DFT results

[r²SCAN] rutile-type WO₂: cell volume per atom = 11 Å3/atom; vs experiment: WO2 (P21/c): volume 11.09 Å³/atom (diffraction)
[PBE] FeCo₃PtNi₃ [P4mm]: cell volume per atom = 12 Å3/atom
[PBE] Hf₃Zr [P-6m2]: cell volume per atom = 23 Å3/atom
[PBEsol] paraelectric LiNbO3 [R-3c]: cell volume per atom = 11 Å3/atom; vs experiment: volume 10.29 Å³/atom (diffraction)
[MACE-MPA-0 (machine-learned potential)] InGa₂Al₂Sb₅ [R3m]: cell volume per atom = 31 Å3/atom
[PBEsol] AlSc₂GaN₄ [I4/mmm]: cell volume per atom = 10 Å3/atom
[PBEsol] NiFe [P-6m2]: cell volume per atom = 11 Å3/atom; vs experiment: NiFe (P4/mmm): volume 11.49 Å³/atom (diffraction)
[LDA] In₃AlN₄ [Cm]: cell volume per atom = 14 Å3/atom
[LDA] rock-salt LiCl: cell volume per atom = 15 Å3/atom; vs experiment: volume 17.00 Å³/atom (diffraction)
[PBEsol] Mg₄ZnO₅ [C2/m]: cell volume per atom = 9 Å3/atom
[PBE] InGa5As3Sb3 [Cm]: cell volume per atom = 28 Å3/atom
[PBE+D3(BJ)] A7 P [R-3m]: cell volume per atom = 15 Å3/atom; vs experiment: P (Cmce): volume 19.03 Å³/atom (293 K, diffraction)